Formula & Symmetry & System & Method & Result & experimental value \\
\hline
InAsS4 & No. 82 & Zn atom occupying an In lattice site, 1 in 5 & r2SCAN & lattice parameter along the a axis 5.727 Å; unit-cell edge length c 9.385 Å; ⟨d⟩ from the doped site to its 4 NNs 2.343 Å; lattice volume change on a per-atom basis -2.511 % & - \\
RuPt2Ni2Al5 & No. 99 & Sn atom occupying an Al lattice site (site 2 of 5), 20% Sn & r2SCAN & lattice parameter along the a axis 3.044 Å; unit-cell edge length c 15.06 Å; ⟨d⟩ from the doped site to its 14 NNs 2.990 Å; lattice volume change on a per-atom basis 6.343 % & - \\
Nb5Fe & P4/mmm & - & r2SCAN & lattice parameter along the a axis 3.236 Å; unit-cell edge length c 9.688 Å; density 8.520 g/cm^3; average nearest-neighbour interatomic distance 2.779 Å; mean bond length at the Fe site for 8-fold coordination 2.732 Å & - \\
ordered Mg0.5Zn0.5Sc & No. 225 & Ga atom occupying a Zn lattice site, 1 in 8 & r2SCAN & lattice parameter along the a axis 6.902 Å; ⟨d⟩ from the doped site to its 8 NNs 2.994 Å; lattice volume change on a per-atom basis -0.220 % & - \\
Ni6CuIn5 & No. 187 & Zn atom occupying an In lattice site (site 2 of 4), 1 in 15 & r2SCAN & lattice parameter along the a axis 5.152 Å; unit-cell edge length c 8.439 Å; ⟨d⟩ from the doped site to its 6 NNs 2.544 Å; lattice volume change on a per-atom basis -1.115 % & - \\
Pt2Pd & No. 139 & Ni atom occupying a Pt lattice site, 1 in 18 & PBEsol & lattice parameter along the a axis 2.752 Å; unit-cell edge length c 11.65 Å; ⟨d⟩ from the doped site to its 12 NNs 2.719 Å; lattice volume change on a per-atom basis -0.921 % & - \\
La2Rh5B4 & No. 69 & Pt atom occupying a Rh lattice site (site 1 of 3), 1 in 15 & r2SCAN & lattice parameter along the a axis 5.528 Å; lattice constant b 10.09 Å; unit-cell edge length c 11.30 Å; ⟨d⟩ from the doped site to its 4 NNs 2.218 Å; lattice volume change on a per-atom basis 0.458 % & - \\
In2V2O7 & No. 12 & Pb atom occupying an In lattice site, 12.5% Pb & PBEsol & lattice parameter along the a axis 6.391 Å; lattice constant b 9.197 Å; unit-cell edge length c 5.145 Å; ⟨d⟩ from the doped site to its 6 NNs 2.419 Å; lattice volume change on a per-atom basis 1.829 % & - \\
BaRh2Zn & R-3m & Ag substituting for Rh, 12.5% Ag & r2SCAN & lattice parameter along the a axis 4.470 Å; unit-cell edge length c 16.50 Å; ⟨d⟩ from the doped site to its 7 NNs 2.739 Å; lattice volume change on a per-atom basis 1.181 % & - \\
Ta2Mo9 & No. 2 & - & r2SCAN & lattice parameter along the a axis 3.175 Å; lattice constant b 7.097 Å; unit-cell edge length c 8.247 Å & - \\
Pt7NiSi8 & No. 6 & Ga atom occupying a Pt lattice site (site 7 of 7), 1 in 14 & r2SCAN & lattice parameter along the a axis 5.459 Å; lattice constant b 3.624 Å; unit-cell edge length c 12.05 Å; ⟨d⟩ from the doped site to its 10 NNs 2.777 Å; lattice volume change on a per-atom basis 1.367 % & - \\
lanthanum cobalt oxyphosphide & No. 129 & - & PBEsol & lattice parameter along the a axis 3.896 Å; unit-cell edge length c 8.336 Å; density 6.424 g/cm^3; average nearest-neighbour interatomic distance 2.272 Å; min. internuclear distance 2.216 Å & a = 3.968, c = 8.378 Å (powder XRD) \\
ordered HgSe0.25Te0.75 & No. 31 & - & PBEsol & lattice parameter along the a axis 9.061 Å; lattice constant b 7.849 Å; unit-cell edge length c 7.432 Å & - \\
BaYSe2F & No. 123 & La atom occupying an Y lattice site, 1 in 8 & r2SCAN & lattice parameter along the a axis 5.622 Å; unit-cell edge length c 4.383 Å; ⟨d⟩ from the doped site to its 2 NNs 2.305 Å; lattice volume change on a per-atom basis 1.877 % & - \\
hexagonal GST-147 & - & Pd atom occupying a Sb lattice site (site 2 of 2), 1 in 16 & r²SCAN+rVV10 & lattice parameter along the a axis 4.241 Å; unit-cell edge length c 23.87 Å; ⟨d⟩ from the doped site to its 6 NNs 2.841 Å; lattice volume change on a per-atom basis -2.295 % & - \\
lithium borocarbide & No. 194 & Zn atom occupying a B lattice site, 1 in 18 & r2SCAN & lattice parameter along the a axis 2.775 Å; unit-cell edge length c 7.034 Å; ⟨d⟩ from the doped site to its 3 NNs 1.844 Å; lattice volume change on a per-atom basis 3.191 % & - \\